{"formula": "CuPtLa", "sg": "P6_3/mmc", "xc": "DFT (r2SCAN)", "formation energy from the elements [eV atom⁻¹]": -0.81}
{"formula": "Cd2BaP2", "sg": "Pnma", "measured": "Cd2BaP2 (P-3m1): band gap = 1.51 eV (extrapolated with Varshni's formula, for 0 K, by photoluminescence)", "xc": "hybrid DFT (HSE06)", "calculated band gap E_g [eV]": 1.25}
{"formula": "AgMn2LiAs2", "sg": "P4/nmm", "xc": "DFT (r2SCAN)", "calculated lowest direct bandgap [eV]": 1.13}
{"formula": "InTlBr2", "sg": "R-3m", "xc": "a fit to the RPA's screening (on r2SCAN's bands)", "screening parameter [Å⁻¹]": 1.10}
{"formula": "LiMgFeF6", "sg": "P-421m", "xc": "r2SCAN+U", "mass per unit volume [g/cm3]": 3.41, "energy relative to the most stable decomposition products [meV per atom]": 30}
{"formula": "Bi3In4Cd2", "sg": "R-3m", "xc": "DFT (r2SCAN)", "cell volume per atom [Å³/atom]": 28.3}
{"formula": "IrAlCaO5", "sg": "C2/c", "xc": "DFT (r2SCAN)", "formation energy from the elements [eV atom⁻¹]": -2.23}
{"formula": "ZnIn2S4 (ZIS)", "sg": "I-4", "case": "start: r²SCAN", "measured": "ZnIn2S4 (phase not stated): band gap = 2.96 eV (single crystal, 80 K, cathodoluminescence)", "xc": "GW (G₀W₀@r2SCAN)", "calculated band gap E_g [eV]": 3.02}